We ran GGA-PBEsol on Ga3Al2P5 (space group R3m) and found that its density is 3.427 g/cm³, its mean distance to the nearest neighbour is 2.359 Å, its lattice constant a is 3.855 Å, its lattice constant c is 47.21 Å and its mean distance from the P site to its 4 nearest neighbours is 2.361 Å.

When ordered PbSe₀.₅Te₀.₅ (space group R-3m, #166) (+2% (0001) biaxial strain, out-of-plane dimension fixed) is calculated with GFN1-xTB (tight binding), the energy relative to the unstrained cell is 13.85 meV/atom and the mean in-plane stress, positive in tension is 3.849 GPa.

We ran HSE06@PBE on CsRbPtCl₆ (space group F-43m, #216) (external pressure of 6 GPa) and found that its calculated smallest direct gap is 2.837 eV.

We ran GGA-PBEsol on Ni₃Cu₃Sn₂ (space group R3m, #160) and found that its volume is 13.1 Å³ per atom.

We ran LDA on tetragonal lead monoxide ((001) biaxial strain, ε = -1.5%) and found that its lowest optical phonon at the zone centre (negative if imaginary) is 91.56 cm⁻¹.

When LiMnO₂ (lithium manganese(III) oxide) (space group R3m, #160) is calculated with TPSS (remark: not the ground state), the density of states within about 0.2 eV of the Fermi level is 0.613 states/eV per atom, the mean Fermi velocity is 1.453 10⁵ m/s, the spin polarisation near the Fermi level is 97.96 % and the largest spin moment on one atom is 3.712 μB. As measured, LiMnO2 (Pmmn) has an ordered moment of 3.69 μB (for Mn, 11 K, neutron powder diffraction).

We ran GGA-PBEsol on PdCoGaAl (space group P4mm, #99) (external pressure of 2 GPa) and found that its change in volume is -1.084 %.

We ran MACE-MPA-0 (machine-learned potential) on Ga4SnO8 (space group C2/m) and found that its volume is 12.0 Å³ per atom.

When LaZn₂ (space group Imma, #74) is calculated with GGA-PBEsol, the volume is 21.1 Å³ per atom. When it is measured, the volume is 23.00 Å³/atom (diffraction).

We ran PBE+D3(BJ) on TiS₂ (titanium(IV) sulfide) (space group P-3m1, #164) (remark: doubtful) and found that its density of states within about 0.2 eV of the Fermi level is 0.179 states/eV per atom.

When ordered Mg₀.₅Hg₀.₅Te (space group R3m, #160) is calculated with SevenNet-l3i5 (machine-learned potential), the lowest optical phonon at the zone centre (negative if imaginary) is 28.05 cm⁻¹.

We ran GGA-PBE on SnOS (space group P4/nmm, #129) and found that its density of states within about 0.2 eV of the Fermi level is 0.502 states/eV per atom.

When Ni3AuCu2Sn2 (space group Pm) (+2.4% biaxial strain in the (001) plane) is calculated with GGA-PBEsol, the lattice constant a is 5.483 Å, the lattice constant b is 4.418 Å, the lattice constant c is 5.327 Å, the density is 10.82 g/cm³, the mean distance to the nearest neighbour is 2.587 Å and the shortest distance from Cu to its first shell of neighbours is 2.522 Å.

When ordered Sr₅Ge₁.₅Si₁.₅ (space group F222, #22) ((100) biaxial strain, ε = -1.5%) is calculated with GGA-PBEsol (remark: doubtful), the density of states within about 0.4 eV of the Fermi level is 0.481 states/eV per atom.

When cubic argentous oxide (space group Pn-3m, #224) ((001) biaxial strain, ε = +1.6%) is calculated with MACE-MPA-0+D3(BJ) (machine-learned potential), the energy relative to the unstrained cell is 0.140 meV/atom and the mean in-plane stress, positive in tension is 0.073 GPa.

When layered hexagonal aluminum nitride (initially P63/mmc) is calculated with revPBE (remark: doubtful: it includes the strain energy of another functional's geometry), the energy relative to the wurtzite structure is 118.0 meV/atom.